Simulation summary

PBEsol run on CoAg (P-6m2) finished: volume per atom = 14 Å³ per atom
EAM (force field) run on B2 CoFe finished: volume per atom = 11 Å³ per atom; vs measured: volume = 11.66 Å³/atom (diffraction)
Stillinger-Weber (force field) run on Cd2ZnHgSe4 (No. 7) finished: volume per atom = 26 Å³ per atom
PET-OMAD-S (machine-learned potential) run on TiMoN2 (P-6m2) finished: volume per atom = 9 Å³ per atom
PBE+D3(BJ) run on ZrSnS4 (P2/m) finished: volume per atom = 22 Å³ per atom
PET-MAD-S 1.6 (machine-learned potential) run on rock-salt RbF (Fm-3m) finished: volume per atom = 22 Å³ per atom; vs measured: volume = 22.43 Å³/atom (diffraction)
BLYP+D3 run on Rb2Mg2Br3I3 (No. 187) finished: volume per atom = 37 Å³ per atom
MACE-MPA-0 (machine-learned potential) run on Co2AlSi2 (No. 164) finished: volume per atom = 12 Å³ per atom
PBEsol run on KBiPb (Imma) finished: volume per atom = 35 Å³ per atom
PET-MAD-S 1.6 (machine-learned potential) run on Tl2TiF6 (P-3m1) finished: volume per atom = 16 Å³ per atom
r²SCAN run on ThPd2Si2 (No. 139) finished: volume per atom = 18 Å³ per atom
LDA run on zincblende GaN finished: volume per atom = 11 Å³ per atom; vs measured: GaN (P63mc): volume = 11.52 Å³/atom (diffraction)
PBE run on HfVZn6 (P4/mmm) finished: volume per atom = 15 Å³ per atom
PET-OMAD-S (machine-learned potential) run on B4PN3 (No. 215) finished: volume per atom = 7 Å³ per atom
r²SCAN run on RuCoPd2Si8 (No. 166) finished: volume per atom = 15 Å³ per atom
PBEsol run on ilmenite NiTiO3 finished: volume per atom = 10 Å³ per atom; vs measured: volume = 10.11 Å³/atom (diffraction)
PET-OMAD-S (machine-learned potential) run on InAl3 (No. 194) finished: volume per atom = 19 Å³ per atom
CHGNet 0.3.0 (machine-learned potential) run on FeCo2Si (Fm-3m) finished: volume per atom = 11 Å³ per atom
PBEsol run on Ni3Sn4 (No. 12) finished: volume per atom = 17 Å³ per atom; vs measured: volume = 17.86 Å³/atom (diffraction)
PBEsol run on ScGaO3 (No. 8) finished: volume per atom = 11 Å³ per atom
PBE run on BaSnO2 (No. 14) finished: volume per atom = 20 Å³ per atom
rev-vdW-DF2 run on PdBr2 (No. 166) finished: volume per atom = 24 Å³ per atom; vs measured: PdBr2 (C2/c): volume = 27.39 Å³/atom (diffraction)
PET-MAD-S 1.6 (machine-learned potential) run on K2Na2Pb2P3N (Fmm2) finished: volume per atom = 29 Å³ per atom
PBEsol run on In4Se3S (P21) finished: volume per atom = 25 Å³ per atom
SevenNet-0 (machine-learned potential) run on Hf3N2 (No. 160) finished: volume per atom = 14 Å³ per atom
PET-OMAD-S (machine-learned potential) run on LaAg (Pm-3m) finished: volume per atom = 27 Å³ per atom; vs measured: volume = 26.58 Å³/atom (diffraction)
PET-OMat-S (machine-learned potential) run on rhombohedral Bi (No. 166) finished: volume per atom = 37 Å³ per atom; vs measured: volume = 35.38 Å³/atom (diffraction)
PBE run on Cu finished: volume per atom = 12 Å³ per atom; vs measured: volume = 11.58 Å³/atom (diffraction)
MACE-MPA-0 (machine-learned potential) run on ZrFe6Si5Ge (No. 187) (remark: not the ground state) finished: volume per atom = 13 Å³ per atom
PBEsol run on CoP (No. 62) finished: volume per atom = 11 Å³ per atom; vs measured: volume = 11.66 Å³/atom (diffraction)
PBE+D3(BJ) run on CdI2-type PtO2 finished: volume per atom = 12 Å³ per atom
GFN1-xTB (tight binding) run on In3GaN4 (No. 215) finished: volume per atom = 16 Å³ per atom